Formula; Symmetry; Case; Method; Calculated lowest direct band-gap energy E_dir [eV]; measured
stishovite (SiO2); P42/mnm; -; HSE06@PBE; 7.226; optical gap 8.75 eV (single crystal, 290 K, optical absorption threshold)
GeSi2N4; Cc; -1% (010) biaxial strain; rVV10; 3.231; -
Sc2H3P3O9; P6_3/m; +3.6% (0001) biaxial strain; PBEsol; 4.527; -
titanium dioxide (anatase); -; -; r²SCANh; 3.669; smallest direct gap 3.5 eV (anatase)
InGaN2; P3m1; under an applied pressure of 6 GPa; LDA; 0.406; In0.5Ga0.5N (alloy, wurtzite, P63mc): band gap 1.75 eV (film, 295 K, optical absorption)
cubic perovskite rubidium zinc fluoride; -; -; GW (G0W0 from LDA); 8.814; -
tetragonal SrZrO3; I4/mcm; -3% uniaxial strain along [110]; PBE0@PBE; 6.204; -
SMoO6; P42_12; -; PBE; 0.322; -